{"formula": "CdZn", "sg": "Fd-3m, cubic", "xc": "DFT-r2SCAN", "V/N [Å^3/atom]": 18.4}
{"formula": "GeSi5N8", "sg": "I-4, tetragonal", "case": "ε_biax = +2% in the (110) plane", "xc": "DFT-r2SCAN", "V/N [Å^3/atom]": 10.1}
{"formula": "Ta3CN2", "sg": "Amm2, orthorhombic", "xc": "DFT-PBEsol", "V/N [Å^3/atom]": 11.5}
{"formula": "Ta2NbN3", "sg": "P-6, hexagonal", "case": "ε_biax = -0.5% in the (0001) plane", "xc": "SevenNet-l3i5 (machine-learned potential)", "V/N [Å^3/atom]": 11.6}
{"formula": "SiC11", "sg": "P-6m2, hexagonal", "xc": "GFN1-xTB (tight binding)", "V/N [Å^3/atom]": 9.9}
{"formula": "SrPbHf2O6", "sg": "Pmm2", "case": "+1.5% biaxial strain in the (001) plane", "xc": "MACE-MPA-0 (machine-learned potential)", "V/N [Å^3/atom]": 14.7}
{"formula": "orthorhombic CsCaI3", "xc": "PET-OMAD-S (machine-learned potential)", "V/N [Å^3/atom]": 42.2}
{"formula": "Nb3Al3C5", "sg": "P6_3/mmc, hexagonal", "xc": "PET-OMat-S (machine-learned potential)", "V/N [Å^3/atom]": 11.4}
{"formula": "rock-salt InN", "xc": "r2SCAN+rVV10", "V/N [Å^3/atom]": 12.5, "experiment": "InN (P63mc): volume 15.39 Å³/atom (diffraction)"}
{"formula": "CaC2-type BaO2", "xc": "DFT (LDA)", "V/N [Å^3/atom]": 15.7, "experiment": "volume 16.33 Å³/atom (diffraction)"}
{"formula": "RuGe", "sg": "Pm-3m, cubic", "xc": "DFT-r2SCAN", "V/N [Å^3/atom]": 13.7}
{"formula": "Mg2HgS2Se", "sg": "P3m1, trigonal", "xc": "vdW-DF", "V/N [Å^3/atom]": 26.7}
{"formula": "CdZnO2", "sg": "Pmc2_1, orthorhombic", "case": "uniaxially strained by +3% along [001]", "xc": "PET-OMAD-S (machine-learned potential)", "V/N [Å^3/atom]": 13.9}
{"formula": "AgYO2", "sg": "P6_3/mmc, hexagonal", "xc": "PET-OMAD-S (machine-learned potential)", "V/N [Å^3/atom]": 16.1}
{"formula": "Ba2SrSn3O9", "sg": "P4/mmm, tetragonal", "case": "ε_biax = -3% in the (001) plane", "xc": "PET-MAD-S 1.6+D3(BJ) (machine-learned potential)", "V/N [Å^3/atom]": 13.2}
{"formula": "Y2PCl3", "sg": "P4/mmm", "case": "+1% uniaxial strain along [110]", "xc": "DFT-PBEsol", "V/N [Å^3/atom]": 26.2}
{"formula": "Hf2ZrGeSi2N8", "sg": "C2, monoclinic", "case": "uniaxially strained by +2% along [010]", "xc": "DFT-PBEsol", "V/N [Å^3/atom]": 12.0}
{"formula": "SiO2", "sg": "C2, monoclinic", "case": "ε_biax = +0.75% in the (001) plane", "xc": "PET-OMat-S+D3(BJ) (machine-learned potential)", "V/N [Å^3/atom]": 17.3, "experiment": "unstrained SiO2 (P3221): volume 12.56 Å³/atom (298 K, diffraction)"}
{"formula": "2H-WTe2", "xc": "rVV10", "V/N [Å^3/atom]": 26.6}
{"formula": "HfTa2C3", "sg": "Immm, orthorhombic", "case": "ε_biax = -0.5% in the (001) plane", "xc": "DFT (LDA)", "V/N [Å^3/atom]": 11.0}
{"formula": "CdHgZn2Te4", "sg": "I-4, tetragonal", "xc": "DFT-PBEsol", "V/N [Å^3/atom]": 31.0}
{"formula": "Ga3PAs2", "sg": "Cm, monoclinic", "case": "atomic ordering with Cm symmetry", "xc": "MACE-MPA-0 (machine-learned potential)", "V/N [Å^3/atom]": 22.7}
{"formula": "NiTa2P3F3", "sg": "Cm, monoclinic", "xc": "DFT (LDA)", "V/N [Å^3/atom]": 15.1}
{"formula": "AlBAs2", "sg": "Cm, monoclinic", "case": "ε_biax = +1% in the (001) plane", "xc": "DFT-PBEsol", "V/N [Å^3/atom]": 19.0}
{"formula": "Hf6TaC7", "sg": "R-3m, rhombohedral", "xc": "DFT-PBE", "V/N [Å^3/atom]": 12.3}
{"formula": "RuFe", "sg": "R-3m, rhombohedral", "xc": "PET-OMat-S (machine-learned potential)", "remark": "not the ground state", "V/N [Å^3/atom]": 12.9}
{"formula": "Zn3Pb5O8", "sg": "P4mm, tetragonal", "xc": "PBE+D3(BJ)", "V/N [Å^3/atom]": 18.3}
{"formula": "VWGe2Si2", "sg": "Amm2", "xc": "DFT-PBE", "V/N [Å^3/atom]": 14.2}
{"formula": "ScLuO3", "sg": "P3m1, trigonal", "case": "P = 10 GPa", "xc": "DFT-PBEsol", "V/N [Å^3/atom]": 10.9}
{"formula": "GaAlPSb", "sg": "R3m", "case": "-1.5% biaxial strain in the (0001) plane", "xc": "MACE-MPA-0 (machine-learned potential)", "V/N [Å^3/atom]": 24.7}
{"formula": "CdInGaSe4", "sg": "P222, orthorhombic", "xc": "MACE-MPA-0 (machine-learned potential)", "V/N [Å^3/atom]": 29.1}
{"formula": "LaVCuGe", "sg": "Pnma, orthorhombic", "xc": "DFT-PBE", "V/N [Å^3/atom]": 20.5}